Computed values

With PBE, we obtain for the (112̄0) surface plane of CuPt-ordered In₂AsSb (film 11.1 angstroms in thickness) an E_vac − E_CBM of 4.10 eV.
With PBE, we obtain for RuNiGeSi (P2₁, monoclinic) an average volume per atom of 13.1 Å³/atom.
With r2SCAN, we obtain for an isolated sheet of Ti₂SnS₃Se₃ (remark: doubtful: the cell and its end members may not have kept one structure) an enthalpy of mixing from the two-dimensional end members TiSSe and SnSSe of the same structure type of 60.02 meV/atom.
With PBEsol, we obtain for Mg2CuZnO4 (Pmmm) an average nearest-neighbor distance around Cu (CN = 6) of 2.116 angstrom.
With PBE, we obtain for Nb₂CN (Imm2, orthorhombic) a near-Fermi-level density of states (DOS, window half-width ≈ 0.4 eV) of 0.501 states/eV per atom.
With PET-OMAD-S (machine-learned potential), we obtain for the (0 1 0) surface plane of In₃Ga₂As₅ (Cm, monoclinic) (film 6.4 angstroms in thickness) a surface energy per unit area of 0.57 J m-2.
With PW91, we obtain for the (0 1 0) surface plane of SnGe₂Te₃ (Cm, monoclinic) (film 6.5 angstroms in thickness) an ionization energy of 4.56 eV.
With revPBE, we obtain for the (0 0 1) surface plane of B1 lead monosulfide (film 14.7 angstroms in thickness) a calculated min. direct gap of 0.765 eV. When bulk PbS (rocksalt, Fm-3m) is measured, the smallest direct gap is 0.41 eV (300 K).
Calculations on V_Zn⁰ (site 2 of 3) in MgZn₅O₆ (R3, rhombohedral) (24 atoms per supercell) with PBE (remark: doubtful: the moment doesn't fit the electron count, so bands are partly filled on this k-mesh) yield a total spin magnetic moment of the cell of 1.732 μB and a largest local spin magnetic moment μ_spin of 0.292 μB.
With PBEsol, we obtain for Zn5S3Se2 (Cm) a cell parameter a of 6.688 angstrom, a b-axis lattice constant of 3.862 angstrom and a cell parameter along the c axis of 15.97 angstrom.
Calculations on Liᵢ⁰ in cubic barium difluoride (24 atoms per supercell) with r2SCAN yield a total spin magnetic moment of the cell of 1 μB and a largest local spin magnetic moment μ_spin of 0.033 μB.
Calculations on the (112̄0) surface plane of CoNiSi₄ (R3̄m, rhombohedral) (film 3.8 angstroms in thickness) with PBE yield a near-Fermi-level density of states (DOS, window half-width ≈ 0.2 eV) of 0.502 states/eV per atom.
Calculations on Cd_In in hcp indium metal (Cd doping level: 4.17%) with r2SCAN yield a cell parameter a of 3.298 angstrom, a cell parameter along the c axis of 5.605 angstrom, a ⟨d⟩ from the doped site to its 12 NNs of 3.318 angstrom and a change in average atomic volume of -0.747 %.
Calculations on TaWS₃Se (P3m1, trigonal) with PBE+D3(BJ) yield a cell parameter a of 3.260 angstrom and a cell parameter along the c axis of 12.18 angstrom.
Calculations on the (010) surface of Cd2ZnS2Se (Imm2) (6.2 Å film) with HSE06@PBE yield an E_vac − E_CBM of 3.91 eV.
With PBEsol, we obtain for RuCuAl₄ (I422, tetragonal) (remark: doubtful: it includes the strain energy of another functional's geometry) a formation enthalpy of -0.31 eV per atom.
Calculations on Si5GeN8 (R-3m) with PBEsol yield an average volume per atom of 8.6 Å³/atom.
Calculations on Ga₂Al₃As₅ (Imm2, orthorhombic) with PBEsol yield an average volume per atom of 22.8 Å³/atom.
Calculations on Coᵢ⁰ in double perovskite Ba₂CoWO₆ (relative to the pure elements, supercell of 30 atoms) with r²SCAN+rVV10 (remark: doubtful: it includes the strain energy of another functional's geometry) yield a formation energy E_f of 4.33 eV.
With PET-OMat-S (machine-learned potential), we obtain for PtNiAl₂ (Pmn2₁, orthorhombic) a bulk modulus of 147 GPa.
With PBEsol, we obtain for In_Ag in W₄Ag (I4/mmm, tetragonal) (1-in-5 replacement) a substitution energy of -0.93 eV.
With PBE, we obtain for a neutral Te vacancy (next to 3 Bi and 3 Ge) in a sheet of GeBiSbTe4 (28-atom cell, from the pure elements) a formation energy E_f of 1.86 eV.
Calculations on MoWV₂O₈ (P1, triclinic) with vdW-DF2 yield a formation enthalpy of -2.56 eV per atom.
Calculations on the (1 1 0) surface plane of TiNbC₂ (P4/mmm, tetragonal) (film 6.6 angstroms in thickness) with PBEsol yield a surface energy per unit area of 1.68 J m-2.
Calculations on V_Si⁰ (site 1 of 5) in Ge₇Si₅ (Cm, monoclinic) (silicon-rich, 36 atoms/cell) with PBEsol yield a formation energy E_f of 2.58 eV.
Calculations on Sb_Si (site 7 of 8) in Si₄GeC (Pm, monoclinic) (1-in-24 replacement) with PBEsol yield a near-Fermi-level density of states (DOS, window half-width ≈ 0.4 eV) of 0.216 states/eV per atom.
Calculations on La2BiGaBr3 (P4/mmm) with PBE yield a near-Fermi-level density of states (DOS, window half-width ≈ 0.4 eV) of 0.501 states/eV per atom.
Calculations on the (1 0 0) surface plane of TiNbGe₂Si₂ (C2, monoclinic) (film 4.3 angstroms in thickness) with PBE (remark: doubtful: it includes the strain energy of another functional's geometry) yield a surface energy per unit area of 1.41 J m-2.
With PBEsol, we obtain for gallium mononitride a formation enthalpy of -0.59 eV per atom. In the lab, it shows a formation enthalpy of -100 kJ/mol.
Calculations on the (001) surface of ZrOS (P213) (11.5 Å film) with HSE06@PBE yield an E_vac − E_CBM of 2.30 eV.
Calculations on I substituting for Te in ZnTe (I-4m2) (under -1.2% of biaxial strain in the (001) plane, 6.25% I) with PBE+D3 yield a calculated maximum gap around the Fermi energy of 1.102 eV and a calculated occupied-unoccupied gap of 0.000 eV. Experiment gives undoped ZnTe (F-43m) a band gap of 2.26 eV.
With LDA, we obtain for the (0 0 1) surface plane of CoCu₂ (I4/mmm, tetragonal) (film 5.5 angstroms in thickness) a total magnetic moment per atom of 0.47 Bohr magnetons per atom.